DFT results

With r2SCAN, we obtain for trigonal IrCo₅Ni₄ (P3m1, No. 156) an E_form of 0.04 eV/atom.
With PBEsol, we obtain for tetragonal Ta₄Nb₄Mo (I4/mmm, No. 139) an E_form of -0.05 eV/atom.
With revTPSS, we obtain for monoclinic InB₃NP₃ (Pm, No. 6) (remark: doubtful: it includes the strain energy of another functional's geometry) an E_form of 0.03 eV/atom.
With PET-MAD-S 1.6 (machine-learned potential), we obtain for tetragonal PdF₂ (started as Pnnm) an E_form of -1.25 eV/atom. In the lab, it shows a formation enthalpy of -495 kJ/mol (at 298 K, by solution calorimetry).
Calculations on trigonal Nb₁₀Si₆C (P-31m, No. 162) with vdW-DF3-opt1 (remark: doubtful: it includes the strain energy of another functional's geometry) yield an E_form of -0.71 eV/atom.
With PBEsol, we obtain for rhombohedral Ba₆Tc₂N₆O (R-3, No. 148) (remark: doubtful) an E_form of -0.96 eV/atom.
Calculations on monoclinic Ga₂Al₄N₅As (Cm, No. 8) with r2SCAN+D3(BJ) (remark: doubtful: it includes the strain energy of another functional's geometry) yield an E_form of -1.05 eV/atom.
Calculations on orthorhombic Hf₃AlC (Cmcm, No. 63) with r2SCAN+SOC (remark: doubtful: it includes the strain energy of another functional's geometry) yield an E_form of -0.71 eV/atom.